Within DFT (PBEsol), HfZrMo4O16 in C2 is found to have a CBM effective mass of 1.61 m₀.

Within DFT (PBEsol), Zr3Ge in Pm-3n is found to have a N(E) within ~0.2 eV of E_F of 1.320 states/eV per atom, a G_H of 45.09 GPa, an E_Hill of 119.6 GPa, an elastic stiffness coefficient c11 of 206.0 GPa, an elastic stiffness coefficient c12 of 68.91 GPa and an elastic stiffness coefficient c44 of 33.85 GPa.

Within DFT (PBEsol), MnTeS2 in R-3m (+1% biaxial strain parallel to (0001)) is found to have an atomic volume of 19.3 Å3/atom.

CaCdCu4O6 in Pmm2 (+1% (001) biaxial strain, out-of-plane dimension fixed) was studied in DFT (r2SCAN), where its N(E) within ~0.4 eV of E_F equals 0.290 states/eV per atom, its E(ε) − E(0) equals 1.565 meV/atom and its average of the two in-plane principal stresses (tension taken as positive) equals 2.414 GPa.

Within TPSS, CABB double perovskite (+3% biaxial strain parallel to (111)) is found to have a calculated minimum direct band gap of 2.304 eV. In the lab, Cs2AgBiBr6 (Fm-3m) shows a smallest direct gap of 2.5 eV (film, optical absorption).

Within MACE-MPA-0 (machine-learned potential), HgVF6 in R-3 is found to have a wavenumber of the lowest-lying optical phonon at the Brillouin zone centre (negative if imaginary) of 57.24 cm^-1.

Pu2Rh2In in P4/mbm was studied in DFT (PBEsol), where its atomic volume equals 20.2 Å3/atom.

Within MACE-MPA-0 (machine-learned potential), AgAl2S4 in P-42m is found to have a compression modulus of 37 GPa.

Within DFT (r2SCAN), TiRuAl2 in F-43m is found to have an orientationally averaged effective hole mass (harmonic average) of 0.593 m₀.

FeAuBi4 in P2/m was studied in AM05+SOC, where its calculated band gap equals 0.00 eV.

Within MEAM (force field), rhodium metal (Rh) in Fm-3m (-1% [110] uniaxial strain) is found to have an atomic volume of 13.6 Å3/atom. When unstrained Rh (Fm-3m) is measured, the volume is 13.75 Å³/atom (diffraction).

Within r²SCAN+D3(BJ)-ATM, Ba4BiO6 in R-3c (+2.4% (10-10) biaxial strain, out-of-plane dimension fixed) is found to have a N(E) within ~0.4 eV of E_F of 0.235 states/eV per atom.

Within DFT (r2SCAN), Zr4N in Cmce is found to have a formation energy per atom of -0.86 eV atom⁻¹.

Within PBEsol+DMFT, cobalt hexafluorozirconate (CoZrF6) in I4/m is found to have a largest lasting magnetic moment of any d shell in the paramagnetic regime of 2.939 μB and a largest unscreened (instantaneous) d-shell local moment of 2.950 μB.

W4Ru2CoCu in Amm2 (-2% [001] uniaxial strain) was studied in DFT (r2SCAN), where its N(E) within ~0.2 eV of E_F equals 0.651 states/eV per atom and its uniaxial stress (+ tensile, − compressive) equals -6.348 GPa.

Within rVV10, C6H9N3S2 in P21 (-1.2% biaxial strain parallel to (001)) is found to have an atomic volume of 11.3 Å3/atom.

GePb3 in Pmmn was studied in MACE-MPA-0 (machine-learned potential), where its wavenumber of the lowest-lying optical phonon at the Brillouin zone centre (negative if imaginary) equals 20.29 cm^-1.

SrAsH in R3m (-1.5% biaxial strain in the (0001) plane) was studied in PBEsol+D3, where its orientationally averaged effective hole mass (harmonic average) equals 0.232 m₀, its E(ε) − E(0) equals 2.390 meV/atom and its average of the two in-plane principal stresses (tension taken as positive) equals -1.150 GPa.

WMo2S2Se4 in Cm (-2.4% biaxial strain parallel to (001)) was studied in r²SCAN+D3(BJ), where its E(ε) − E(0) equals 10.02 meV/atom and its average of the two in-plane principal stresses (tension taken as positive) equals -3.519 GPa.

CsLiCdSe2 in C2 was studied in hybrid DFT (HSE06), where its calculated band gap equals 2.64 eV.

Within DFT (r2SCAN), scheelite-type rubidium perrhenate (+3% (100) biaxial strain, out-of-plane dimension fixed) is found to have a static dielectric constant of 5.3.

RuFeP4 in P2/m (-1% biaxial strain parallel to (001)) was studied in DFT (PBEsol) (remark: doubtful: the gap is so narrow that the bands may be inverted), where its CBM effective mass equals 1.16 m₀.

Li4RuO4 in I4/m was studied in DFT (PBEsol) (remark: without LO-TO splitting), where its highest optical phonon frequency at Γ equals 698 cm^-1.

Within DFT (PBEsol), Au2Mo2O7 in P-1 is found to have an orientationally averaged effective hole mass (harmonic average) of 2.091 m₀, a G_H of 12.21 GPa, an E_Hill of 32.52 GPa, a Voigt-Reuss-Hill Poisson ratio ν_VRH of 0.332 and a longitudinal acoustic velocity (polycrystalline average) of 2.640 km s⁻¹.